Simulation summary

NiFrBr$_{3}$ in P6$_{3}$/mmc
functional: HLE16
max. atomic spin moment m$_{s}$: 1.285 μ_B

L10 MnPt
functional: TM
max. atomic spin moment m$_{s}$: 3.572 μ_B
experiment: ordered moment 4.3 μB (powder, for Mn, 295 K, neutron diffraction)

Pd$_{2}$FeO$_{6}$ in P-31m
functional: r²SCAN+rVV10
max. atomic spin moment m$_{s}$: 3.462 μ_B

Ni$_{2}$MnS$_{6}$ in C2/m, isolated sheet, 1 ML
functional: rVV10
max. atomic spin moment m$_{s}$: 2.787 μ_B

PdFeCl4 in I-4
functional: PBEsol+SOC
max. atomic spin moment m$_{s}$: 3.487 μ_B
magnitude of the largest atomic orbital magnetic moment: 0.067 μ_B

CrSrF$_{6}$ in R-3m, (11-20) facet, 10.7 Å thick film
functional: MS0
max. atomic spin moment m$_{s}$: 1.871 μ_B

delafossite CoPdO$_{2}$ in R-3m, Ru dopant on a Pd site, 1/7 substitution
functional: rev-vdW-DF2
remark: doubtful: differences from other cells or methods may come from unequal k-meshes, smearings or other settings
max. atomic spin moment m$_{s}$: 0.738 μ_B

BaIrPdO6 in P312, (11-20) surface, 10.5 Å film
functional: hybrid DFT (HSE06)
max. atomic spin moment m$_{s}$: 0.691 μ_B

Li2MnBr2Cl2 in Pmm2
functional: SCAN
max. atomic spin moment m$_{s}$: 4.525 μ_B

ZrFeBr$_{6}$ in C2/m, Te dopant on a Br site (site 2 of 2), 1/24 substitution
functional: TASK
remark: doubtful: the run may have ended in a false, metastable or unconverged electronic or spin state
max. atomic spin moment m$_{s}$: 3.790 μ_B

VMo$_{2}$ZrS$_{8}$ in Imm2
functional: HSE06+D3(BJ)
max. atomic spin moment m$_{s}$: 1.097 μ_B

FeSnMgF$_{6}$ in C2, (100) facet, 5.3 Å thick film
functional: hybrid DFT (HSE06)
max. atomic spin moment m$_{s}$: 3.498 μ_B